According to PBEsol, tetragonal TiRh ((001) in-plane biaxial strain of -1%) has a theoretical band gap of 0.00 eV. Experiment gives unstrained TiRh (phase not stated) a band gap of 0 eV (a metal, no gap).
At the HSE06 level, In4AlN4As (space group R3m, no. 160) (under uniaxial strain of +2.4% in the [0001] direction, other dimensions fixed) shows a theoretical band gap of 0.00 eV.
At the PBEsol level, Co3Pd (space group P6_3/mmc, no. 194) (spin-polarized, FM) shows a theoretical band gap of 0.00 eV.
According to PBEsol, double perovskite Sr2AlTaO6 (space group Fm-3m, no. 225) (uniaxial [110] strain of -2%) has a theoretical band gap of 3.49 eV.
At the HSE06+D3 level, C6H3F3 (space group C2/c, no. 15) shows a theoretical band gap of 5.69 eV.
At the HSE06 level, Cd3HgS4 (space group R3m, no. 160) (+3% biaxial strain in (11-20), no Poisson relaxation) shows a theoretical band gap of 1.27 eV.
At the PBEsol level, Rh2Pt4In7Sn (space group Pm, no. 6) (uniaxial [100] strain of -1.6%) shows a theoretical band gap of 0.00 eV.
At the HSE06 level, AgHSe (space group Cc, no. 9) shows a theoretical band gap of 1.58 eV.
At the HSE06 level, Sc8SnP6 (space group R-3) (at 1.5 GPa) shows a theoretical band gap of 0.00 eV.
At the HSE06 level, CoPdAu2In (space group P3m1, no. 156) (uniaxial [0001] strain of +1%) shows a theoretical band gap of 0.00 eV.
According to optPBE-vdW, C2H7ClN4O4S (space group P-1) has a theoretical band gap of 3.18 eV.
At the vdW-DF2 level, Cu2CoGaSe4 (space group Fmm2, no. 42) (parallel (FM) spin order) shows a theoretical band gap of 0.00 eV.
According to LDA, AlSCl (space group R3m, no. 160) (uniaxial [11-20] strain of +0.8%) has a theoretical band gap of 3.33 eV.
According to HSE06+D3(BJ), AgC4N3 (space group Ima2, no. 46) (external pressure of 2 GPa) has a theoretical band gap of 4.57 eV.
At the SCAN level, ThSF2 (space group Pmmn, no. 59) shows a theoretical band gap of 3.07 eV.
At the DSH level, CuC2N3 (space group Cmcm, no. 63) shows a theoretical band gap of 5.31 eV.
At the HSE06 level, K2Hf2O5 (space group C2/m) shows a theoretical band gap of 5.17 eV.
At the HSE06+D3 level, C6H8I4Hg2N2 (space group P-1) shows a theoretical band gap of 3.48 eV.
According to PBEsol, Cu2ZnTiS2Se2 (space group P1, no. 1) has a theoretical band gap of 0.64 eV.
At the vdW-DF-cx level, Hf2ZrNbS8 (space group P3m1, no. 156) (external pressure of 8 GPa) shows a theoretical band gap of 0.00 eV.
According to PBEsol, BaRhO6Br (space group P312, no. 149) has a theoretical band gap of 0.53 eV.
At the DSH level, Cd2TaN3 (space group C2/m, no. 12) shows a theoretical band gap of 2.07 eV.
At the PBE0 level, monoclinic Ba2BiTaO6 (uniaxial [010] strain of -1.5%) shows a theoretical band gap of 4.15 eV. As measured, Ba2BiTaO6 (R-3) has a band gap of 3.2 eV (film, 40 nm, optical absorption).
According to LC-ωPBE, MnAl2TiO6 (space group R3, no. 146) ((0001) in-plane biaxial strain of -0.5%) (remark: not the ground state) has a theoretical band gap of 8.84 eV.
At the optPBE-vdW level, Ag2CdSiTe4 (space group C2) shows a theoretical band gap of 0.57 eV.
At the SCAN+rVV10 level, Mg4Ni3In (space group P4/mmm) (on the lattice of Mg4Pd3In) shows a theoretical band gap of 0.00 eV.
According to HSE06, Zr4AsSe5 (space group C2/m, no. 12) ((001) in-plane biaxial strain of -1.2%) has a theoretical band gap of 0.00 eV.
According to HSE06+D3, β-GaSe (space group P6_3/mmc, no. 194) (uniaxial [11-20] strain of -1%) has a theoretical band gap of 2.05 eV. When unstrained GaSe (P63/mmc) is measured, the band gap is 2.0 eV.
At the DD-PBE0 level, Sn2H7N3O2 (space group P-1, no. 2) shows a theoretical band gap of 5.00 eV.
According to RS-DDH, C3H12GaN (space group R3m, no. 160) has a theoretical band gap of 8.66 eV.
At the HSE06 level, monoclinic Cu2SiS3 shows a theoretical band gap of 2.52 eV. Experiment gives it a band gap of 2.56 eV (powder).
According to DD-RSH-CAM, C18H10Cl2O2S2 (space group P-1) has a theoretical band gap of 3.07 eV. As measured, C18H10Cl2O2S2 (P-1) has an optical gap of 2.08 eV (295 K, optical spectroscopy).